First-principles data

Task: estimate the vdW-DF2 result for zinc-blende gallium monophosphide (space group F-43m).
Answer: zone-center transverse-optic mode frequency ωTO 320 cm⁻¹
When GaP (F-43m) is measured, the zone-centre TO phonon is 367 cm⁻¹ (zincblende, Raman).

Q: What does DFT (r2SCAN) give for paraelectric antimony sulphoiodide?
A: The cell parameter a is 8.854 Å, the lattice parameter b is 4.112 Å and the c is 10.555 Å.
Measurements on it find a = 8.49, b = 4.16, c = 10.1 Å (diffraction, on the paper's own axes).

Q: What does MS2 give for KAl3(SO4)2(OH)6 (space group R-3m)?
A: The C33 is 65.0 GPa, the C44 is 41.9 GPa and the C66 is 70.0 GPa.

Task: estimate the G₀W₀@r²SCAN, plus r²SCAN's shift by spin-orbit coupling result for K3Ta2AsS11 (space group Cc) (r²SCAN-relaxed geometry).
Answer: calculated bandgap energy 3.30 eV
In the lab, it shows an optical gap of 2.21 eV (powder, electronic absorption spectroscopy).

Q: What does RPBE give for Cs2In2(Te4O10)(TeO3)2 (space group P-1)?
A: The heat of formation is -1.14 eV per atom.

Q: What does optB86b-vdW give for InSb2S4Cl (space group C2/m)?
A: The volume is 24.2 Å³/atom.
Experimentally, it has a volume of 24.32 Å³/atom (293 K, diffraction).

Task: estimate the r²SCANh result for hexaindium heptasulfide (space group P21/m).
Answer: volume 23.3 Å³/atom
As measured, it has a volume of 22.86 Å³/atom (diffraction).

Q: What does LC-ωPBE give for Tl6SI4 (space group P4/mnc) (after r2SCAN+rVV10 structural relaxation)?
A: The calculated min. direct gap is 5.97 eV.
When it is measured, the band gap is 2.04 eV.

Task: estimate the PBE0 result for Tl3AsSe3 (space group R3m).
Answer: K0 14 GPa

Task: estimate the rev-vdW-DF2 result for NaSmP2S6 (space group P21/c).
Answer: heat of formation -0.98 eV per atom

Q: What does BLYP give for KSb (space group P21/c)?
A: The volume is 42.3 Å³/atom.
When it is measured, the volume is 37.39 Å³/atom (diffraction).

Q: What does vdW-DF2 give for mercury thiochromite (space group Fd-3m)?
A: The site-resolved spin magnetic moment of Cr is 2.77 Bohr magnetons.
Measurements on it find an ordered moment of 2.71 μB (for Cr, 4.2 K).

Task: estimate the BLYP result for chalcopyrite copper indium ditelluride.
Answer: shear modulus (isotropic average) 18.1 GPa, Young's modulus of a randomly oriented polycrystal 46.1 GPa, polycrystalline Poisson's ratio ν 0.274, C11 49.6 GPa, C12 26.7 GPa and C13 26.1 GPa
As measured, it has a Young's modulus of 64 GPa (chalcopyrite, ultrasound) and a Poisson's ratio of 0.313.

Task: estimate the HSE06+D3 result for Co3Sn2S2 (space group R-3m).
Answer: cell parameter a 5.333 Å and c 13.095 Å
Experiment gives it a = 5.376, c = 13.155 Å (rhombohedral shandite, hexagonal setting, powder XRD).

Q: What does r²SCAN+rVV10 give for RbAg2SbS4 (space group P3221)?
A: The cell parameter a is 6.617 Å and the c is 16.616 Å.
As measured, RbAg2SbS4 (P3221) has a = 6.63, c = 16.7 Å (crystal structure determination).

Q: What does r²SCAN+rVV10 give for NaInO2 (space group R-3m)?
A: The cell parameter a is 3.231 Å and the c is 16.211 Å.
Experimentally, it has a = 3.235, c = 16.35 Å (CsCl2I type).

Task: estimate the vdW-DF-cx result for cubic thallium manganese trichloride.
Answer: K0 39 GPa

Q: What does PBEsol with its own U and V give for Mn3Ta2O8 (space group I41/a) (after r2SCAN+U structural relaxation)?
A: The site-resolved spin magnetic moment of Mn is 4.30 Bohr magnetons.

Q: What does HSEsol give for smithsonite (zinc(II) carbonate) (space group R-3c)?
A: The cell parameter a is 4.619 Å and the c is 14.838 Å.
In the lab, it shows a = 4.653, c = 15.026 Å (smithsonite).

Q: What does revPBE+D3 give for cobaltous fluoride (space group P42/mnm) (remark: D3 may have made this false)?
A: The C33 is 175 GPa, the C44 is 33.2 GPa and the C66 is 79.8 GPa.

Q: What does MS2 give for AlTi4N3 MAX phase (remark: the same as without the splitting, since it is a metal in MS2)?
A: The maximum Gamma-point phonon wavenumber with the LO-TO correction is 614 cm⁻¹.

Task: estimate the DFT-PBEsol result for tungsten(IV) chloride (space group C2/m).
Answer: site-resolved spin magnetic moment of W 0.00 Bohr magnetons

Task: estimate the DD-r²SCANH with spin-orbit coupling result for Bi3O4Cl (space group C2/c) (r²SCAN-relaxed geometry).
Answer: calculated bandgap energy 4.03 eV
Measurements on it find a band gap of 3.16 eV (powder, optical absorption edge).

Task: estimate the RPBE result for NaYbP2S6 (space group P-1).
Answer: calculated bandgap energy 0.00 eV

Q: What does HSE06+D3 give for BaTm2ZnO5 (space group Pnma)?
A: The volume is 12.9 Å³/atom.
Experimentally, BaTm2ZnO5 (Pnma) has a volume of 13.57 Å³/atom (diffraction).

Task: estimate the r²SCAN+D4 result for CaFeSi2O6 (space group C2/c).
Answer: cell parameter a 9.825 Å, lattice parameter b 8.956 Å, c 5.219 Å and β angle 104.28 deg
As measured, it has a = 9.851, b = 9.021, c = 5.252 Å (powder XRD, on the paper's own axes).

Q: What does hybrid DFT (HSE06) give for CaNb2O6 (space group Pbcn) (on the r2SCAN structure) (remark: on the structure from r²SCAN, of the electrons alone, at long wavelengths)?
A: The refraction index is 2.03 and the birefringence is 0.102.
In experiments on it, the refractive index is 2.08 (fersmite, at 589 nm, middle principal value, natural mineral, about 6 wt% rare-earth oxides and 2 wt% TiO2).

Q: What does RPBE give for erbium monosilicide (space group Cmcm)?
A: The heat of formation is -0.79 eV per atom.

Q: What does r²SCANh give for half-Heusler TiCoSb (space group F-43m)?
A: The shear modulus (isotropic average) is 88.9 GPa, the Young's modulus of a randomly oriented polycrystal is 225 GPa, the polycrystalline Poisson's ratio ν is 0.268, the C11 is 305 GPa, the C12 is 90.4 GPa and the C13 is 90.4 GPa.
In the lab, TiCoSb (F-43m) shows a Young's modulus of 196 GPa (half-Heusler, polycrystal, spark plasma sintered, PEM).

Task: estimate the DFT (r2SCAN) result for GdSi (space group Pnma).
Answer: volume 22.3 Å³/atom
In the lab, it shows a volume of 22.12 Å³/atom (diffraction).

Q: What does G₀W₀@r²SCAN give for Ba2B6O9(OH)4 (space group P21) (on the r2SCAN structure)?
A: The calculated min. direct gap is 8.66 eV.

Task: estimate the rVV10 result for Li2O (space group Fm-3m).
Answer: volume 8.2 Å³/atom
Experiment gives it a volume of 8.18 Å³/atom (diffraction).